N12 predicts that C10H6Tl2F4N4 (C2/m) (remark: doubtful) has a hole effective mass (harmonic mean over directions) of 2.579 m₀.
GLLB-SC gives wurtzite-stannite Cu2CdGeS4 (Pmn21) (+1.6% uniaxial strain along [001]) a hole effective mass (harmonic mean over directions) of 0.495 m₀.
PET-OMat-S (machine-learned potential) gives Ba2Ir3Pt (Cm) a bulk modulus K of 107 GPa.
MACE-MPA-0 (machine-learned potential) gives CuMoO4-III (P-1) (-1% biaxial strain in the (001) plane) an elastic strain energy of 1.102 meV atom⁻¹ and a mean in-plane stress σ_∥ (positive = tensile) of -1.519 GPa.
r2SCAN+rVV10 gives At2Pb (R-3m) a volume per atom of 45 Å3/atom.
mBJ predicts that CuMnO2 (P-1) has a highest spin magnetic moment among all atomic sites of 3.558 Bohr magnetons. Experiment gives CuMnO2 (P-1) an ordered moment of 3.05 μB (triclinic, magnetically ordered, powder, for Mn, earlier neutron diffraction).
HSEsol gives Co2Mn3Ni2Pt (Fmm2) a theoretical energy gap of 0.0 eV.
DFT-r2SCAN predicts that Ge2O8SiTi (Pmmm) has a lattice constant a of 2.835 Å, a unit-cell parameter b of 6.231 Å, a cell length c of 6.288 Å, a ρ_calc of 5.221 g/cc and an average nearest-neighbour interatomic distance of 1.848 Å.
SevenNet-l3i5 (machine-learned potential) predicts that BaCuO6I (P-31m) has a polycrystalline shear wave velocity of 1.828 km s⁻¹ and a Θ_D (elastic) of 243.9 K.
TM gives In (I4/mmm) (+3% uniaxial strain along [001]) (remark: doubtful: the k-mesh, or the interpolation on it, may be too coarse) an elastic strain energy of 4.254 meV atom⁻¹ and an applied uniaxial stress (σ > 0 for tension) of 1.349 GPa.
DFT (LDA) gives Heusler AlCo2Nb (Fm-3m) (-0.5% uniaxial strain along [001]) a net spin moment of 0.4 μB/atom. In experiments on unstrained AlCo2Nb (Fm-3m), the saturation moment per atom is 0.338 μB (at 4.2 or 5 K).
DFT-r2SCAN gives TaTi5 (P-62m) a volume per atom of 17 Å3/atom.